Calculated properties

| Crystal | Space group | System | expt. | Method | Calculated lowest direct bandgap [eV] |
|---|---|---|---|---|---|
| In2 O5 Pb2 | Ima2, #46 | - | - | HSE06@PBE | 2.365 |
| Ge1 N4 Si2 | P21/m, #11 | on the lattice of SnSi2N4 | - | r2SCAN | 3.076 |
| ScIn3O6 | R3 | - | - | PBEsol | 2.228 |
| Al1 Ga1 In2 O6 | P-6m2, #187 | +2.25% uniaxial strain along [0001] | - | HSE06@PBE | 3.664 |
| LiCoO2 | P63mc | - | - | rSCAN | 1.866 |
| O3 W1 | Pm-3m, #221 | - | O3 W1 (P21/c): smallest direct gap 3.5 eV (direct optical gap, photoelectrochemical) | PBE0@PBE | 3.829 |
| Al1 As6 Ga5 | P-4m2, #115 | at 6 GPa | - | HSE06@PBE | 1.913 |
| Li3SbTe4 | I-42m | - | - | HSE06@PBE | 1.496 |
| tetragonal SrTiO3 | I4/mcm | - | band gap 3.26 eV (perovskite, single crystal, 3 K, optical absorption) | PBE0 | 4.067 |
| Li2 Nb1 S6 Ta1 | R3, #146 | +2% biaxial strain in the (0001) plane, other dimensions held | - | HSE06@PBE | 1.975 |
| Ga1 In1 N2 | P3m1, #156 | - | In0.5Ga0.5N (alloy, wurtzite, P63mc): band gap 1.75 eV (film, 295 K, optical absorption) | GLLB-SC | 0.946 |
| Br5 K1 Sn2 | I4/mcm, #140 | - | - | PBE | 2.583 |
| Na2 O6 Sn1 W1 | R-3, #148 | -1.5% biaxial strain in the (0001) plane | - | HSE06@PBE | 5.007 |
| Nb1 O10 Ta3 | Pm, #6 | +3% shear strain between [100] and [001] | - | HSE06@PBE | 4.676 |
| S5 Se3 Sn4 | P3m1, #156 | - | SnS1.25Se0.75 (alloy, P-3m1): optical gap 1.71 eV (300 K, piezoreflectance) | PBE+D3(BJ) | 0.948 |
| Ga1 In1 Se2 | R3m, #160 | - | - | HSE06 | 1.269 |